## Sr4SnN4 [P-1]
HSE06 results
energy cost of the most favourable interchange of two atoms of different species: 2.51 eV

## Ag2SnTe3 [Cc]
r2SCAN results
incompressibility: 39 GPa

## Hf2GaSb3 [P-4m2]
r2SCAN+rVV10 results
mean atomic volume: 21.8 Å³ per atom

## Zn3BeS4 [R3m], point defect F_{i}
the study of a defect in HSE06 (with r2SCAN's lattice and size correction) results
donor level below the CBM (HSE06): 2.73 eV
HSE06 defect acceptor level above the VBM: 1.08 eV
HSE06 depth of the defect's deepest level from the nearer band edge: 1.08 eV

## Mn3Al [I4/mmm], (001) facet
r2SCAN results
remark: on the Mn side of (001), next to Al and Mn
adsorption energy ΔE_ads of N2 dissociated into neighboring fragments, calculated with r2SCAN: -3.01 eV

## Lu12Y11MoO26(O2)11 [Cm]
r2SCAN results
remark: the magnetic order is undecided
largest atom-resolved magnetic moment: 0.42 μ_B
magnetization: 0.01 T
magnetic energy difference ΔE = E_other − EFM (lowest-energy other order): 0.0 meV per magnetic atom

## CuTeSeCl [P21/c]
r2SCAN+rVV10 results
crystal density: 5.07 g/cm3
energy above the lowest-energy combination of other phases: -23 meV per atom
crystal binding energy relative to isolated atoms: 3.04 eV per atom

## Cu2HgSiTe2S2 [C2], point defect Ni_{i}
r2SCAN, against HSE06's band edges results
donor ionization energy ΔED from the conduction band edge: 0.66 eV
min(ET − EV, EC − ET) for the deepest defect level: 0.35 eV

## Na2AgGdBr6 [R-3]
r2SCAN+rVV10 results
incompressibility: 21 GPa

## LuMnSn2 [P21/m]
r2SCAN results
crystal density: 8.33 g/cm3
energy above the lowest-energy combination of other phases: 195 meV per atom
crystal binding energy relative to isolated atoms: 3.74 eV per atom
DOS at EF: 0.54 per eV per atom

## CrZr7O16 [P1]
r2SCAN results
incompressibility: 202 GPa

## CuPO3 [R-3], (11-20) surface
the study of adsorption in HSE06 (starting from r2SCAN's structures) results
H adsorption energy (HSE06): 0.60 eV

## barium zinc diphosphate [P-1]
r2SCAN results
ΔHf: -2.62 eV per atom

## ordered Mg0.75Zn0.25S [P3m1]
r2SCAN results
incompressibility: 63 GPa

## AgHgSe [C2/m]
r2SCAN+rVV10 results
shear modulus: 10 GPa
E: 26 GPa

## MnPt2Cu5 [Pbam]
r2SCAN results
shear modulus: 70 GPa
E: 186 GPa

## Ti2WSi2 [P4/mbm]
r2SCAN results
mean atomic volume: 14.7 Å³ per atom

## KNd2CuS4 [Cmcm], (001) facet
r2SCAN results
surface energy γ: 0.51 J m-2

## Mg4V2O9 [P-3c1], (0001) facet
r2SCAN+U results
adsorption energy of H2O at a cation site: -1.22 eV
adsorption energy of CO at a cation site: -0.55 eV
E_ads(CO) − E_ads(H2O) on a metal or metalloid ion: 0.67 eV

## CuBS2 [I-42d]
HSE06 results
calculated smallest direct band-gap energy Eg,dir: 2.76 eV
measured: optical gap = 3.61 eV (at an unstated temperature, by diffuse reflectance, on a powder)

## YIn2 [I41/amd]
r2SCAN results
ΔHf: -0.56 eV per atom

## K6Si2O7 [P21/c], (11-1) surface
r2SCAN results
surface energy γ: 0.50 J m-2

## La24BiGa7O48 [Cm]
r2SCANh results
net magnetic moment μ: 0.00 μB/atom

## Mo2PtAs [C2/m]
r2SCAN results
net magnetic moment μ: 0.00 μB/atom